Calculated properties

With r2SCAN, we obtain for C<sub>6</sub>H<sub>6</sub>AlIO<sub>2</sub> (space group #2) (remark: doubtful) an orientationally averaged effective hole mass (harmonic average) of 2.707 m₀. With HSE06, we obtain for Fe9Al8In4 (space group P1) (+1.5% biaxial strain in the (100) plane) a density of states N(E) averaged over approximately E<sub>F</sub> ± 0.4 eV of 0.226 states/eV per atom, a spin polarization near the Fermi level of -15.51 % and a largest on-site spin moment of 2.810 μ_B. Calculations on F6 Ga1 In1 Ni1 (space group #149) with HISS yield a magnetization M of 0.22 μB per atom. Calculations on Sc2FeIn (space group P4/mmm) with PET-OMat-S (machine-learned potential) yield a formation energy of -0.31 eV/atom. With PBEsol+DMFT, we obtain for Hf5TaNbC3 (space group P3m1) a largest paramagnetic-state d-shell local moment at long times of 0.172 μ_B, a maximum instantaneous local moment of a d shell of 1.778 μ_B and a quasi-particle mass in units of the bare band mass of 1.035. In the lab, unstrained PdSe2 (layered pentagonal, Pbca) shows a band gap of 0.5 eV (optical transmission and reflection). Calculations on pyrite-type palladium diselenide (+2% uniaxial strain parallel to [010]) with HSE06 yield a theoretical E<sub>g</sub> of 0.00 eV. Calculations on Zn5HgTe6 (space group P1) with Stillinger-Weber (force field) (remark: doubtful: it relaxed to a cell whose proportions differ from the given one's by over 8%) yield a cell volume per atom of 27.4 A^3/atom. Calculations on Mg1 Se4 Y2 (space group #82) with PET-OMat-S+D3(BJ) (machine-learned potential) yield a formation energy of -1.41 eV/atom. Calculations on Sn3S2Te4 (space group P3m1) with rev-vdW-DF2 yield a lattice parameter a of 3.982 Å, a unit cell dimension c of 18.79 Å, a density of 5.990 g/cc, a nearest-neighbor distance averaged over all atoms of 2.839 Å, a shortest Te–neighbor distance in the first coordination shell of 2.924 Å and a longest center-to-vertex distance in the Te coordination polyhedron of 2.965 Å. Calculations on rhombohedral elemental bismuth (+1.5% uniaxial strain parallel to [11-20]) with LDA (remark: doubtful: the k-mesh, or the interpolation on it, may be too coarse) yield a density of states N(E) averaged over approximately E<sub>F</sub> ± 0.2 eV of 0.096 states/eV per atom. With AM05, we obtain for Co1 Pd1 Pt1 Si3 (space group #99) (under 10 GPa pressure) a density of states N(E) averaged over approximately E<sub>F</sub> ± 0.2 eV of 0.480 states/eV per atom. With PBEsol, we obtain for CaInSn (space group P63/mmc) (at 2 GPa) a cell volume per atom of 25.1 A^3/atom. Calculations on ZrScAg8 (space group C2/m) with LDA yield a cell volume per atom of 16.9 A^3/atom. With r2SCAN, we obtain for Cu4AlInS6 (space group Cm) (-2% uniaxial strain along [001]) a lattice parameter a of 6.504 Å, a b-axis lattice constant of 11.46 Å, a unit cell dimension c of 6.395 Å, a density of 4.324 g/cc, a nearest-neighbor distance averaged over all atoms of 2.272 Å and a shortest Cu–neighbor distance in the first coordination shell of 2.242 Å. With PET-OMat-S (machine-learned potential), we obtain for MgTiZnGa (space group Pmmm) a formation energy of -0.27 eV/atom. Calculations on B1 Ba2 Br1 O3 (space group #150) with MACE-MPA-0 (machine-learned potential) yield a cell volume per atom of 26.5 A^3/atom. With vdW-DF2, we obtain for hexagonal trinickel nitride ((10-10) plane strained biaxially by +1%) a density of states N(E) averaged over approximately E<sub>F</sub> ± 0.2 eV of 0.603 states/eV per atom. With MGGAC, we obtain for La1 Mn2 N1 Si1 (space group #63) a magnetization M of 0.00 μB per atom. With PBEsol, we obtain for MoWO6 (space group P4mm) (-2.4% uniaxial strain along [110], other dimensions held) a theoretical E<sub>g</sub> of 0.33 eV. Calculations on Ag1 Cl6 Cs2 Rh1 (space group #225) with r2SCAN yield a theoretical lowest direct band-gap energy E<sub>dir</sub> of 0.994 eV. With r2SCAN, we obtain for Co1 Fe2 Ni1 Pt2 (space group #99) a formation energy of -0.18 eV/atom. With LDA, we obtain for Ca1 Ge2 S3 (space group #139) a formation energy of -1.00 eV/atom. With r2SCAN, we obtain for ordered Ta<sub>0.5</sub>Nb<sub>0.5</sub>Pd<sub>3</sub> (space group #187) ((11-20) plane strained biaxially by -1%) a strain perpendicular to the (11-20) plane of 0.843 %. Calculations on Ba2 Cd1 O6 Se1 (space group #225) with LDA yield an incompressibility of 133 GPa.